* ZnMgTe2 [P-4m2], start: r²SCAN: GW (G₀W₀@r²SCAN) calculated energy gap 3.10 eV
* Co2Hf5Sb2 [Cmcm], spin-unpolarized: r2SCAN meta-GGA density ρ 11.70 g/cc, E_coh per atom 5.60 eV per atom, DOS at the Fermi level 0.609 per eV per atom
* AlGaCu2Se2S2 [C2]: DD-r²SCANH with spin-orbit coupling excess of the smallest direct bandgap over the fundamental bandgap at the DD-r2SCANH level 0.00 eV
* ZrMnTlF7 [Cmcm]: r²SCAN+U average volume per atom 15.2 Å³ per atom [experiment: ZrMnTlF7 (P21/m): volume = 15.17 Å³/atom (293 K, diffraction)]